## Ca3PbTe4 (Pm-3m)
PET-OMAD-S (machine-learned potential) results
polycrystalline transverse sound velocity: 2.060 km s⁻¹
Θ_D (elastic): 215.0 K

## LiBaAs (P-6m2), under 1.5 GPa pressure
GW (G0W0@PBE) results
calculated lowest direct band-gap energy E_dir: 1.103 eV

## delafossite CuAlO2 (R-3m), at 4 GPa
PET-OMAD-S (machine-learned potential) results
remark: without LO-TO splitting
highest Γ-point phonon frequency: 765 cm-1
experimental value: CuAlO2 (rhombohedral delafossite, R-3m) at ambient pressure: highest zone-centre phonon 767.2 cm⁻¹ (Raman spectroscopy)

## CsCl-type LiHg
PBE+D3 results
mean density of states in a window of roughly ±0.2 eV centred on E_F: 0.297 states/eV per atom
average electron speed at the Fermi level: 11.88 10⁵ m/s

## TiNbTaAl5 (P4/mmm)
DFT-PBEsol results
Voigt–Reuss–Hill shear modulus: 75.36 GPa
Young's modulus E in the Hill approximation: 189.9 GPa
elastic modulus C11: 194.8 GPa
elastic modulus C12: 145.9 GPa
elastic modulus C13: 69.06 GPa
elastic modulus C33: 232.8 GPa

## half-Heusler LiZnP
DFT (r2SCAN) results
calculated E_g: 1.55 eV
experimental value: band gap 2.04 eV (optical measurement at room temperature)

## 3C-SiC (F-43m)
rSCAN results
calculated lowest direct band-gap energy E_dir: 5.077 eV
experimental value: smallest direct gap 6.0 eV (cubic, 300 K)

## RbLaO2 (R-3m)
DFT-PBEsol results
mean atomic volume: 19.3 Å^3/atom
experimental value: volume 19.82 Å³/atom (diffraction)